r2SCAN with spin–orbit coupling gives holes in AgCu2TaS4 in P-42m a maximum PF/τ at 300 K with a Seebeck coefficient of at least 100 μV/K in magnitude of 10 ×10¹⁰ W/(m K² s).

DFT (r2SCAN) gives CdSiP$_2$ chalcopyrite (at 300 K) a κ$_{lat}$ (a axis) of 13 W/(m·K), a lattice thermal conductivity κ$_l$ in the b direction of 13 W/(m·K) and a lattice thermal conductivity along [001] of 12 W/(m·K). Measurements on it find a thermal conductivity of 13.6 W/(m K) (295 K) and a thermal conductivity of 13.6 W/(m K) (chalcopyrite, single crystal).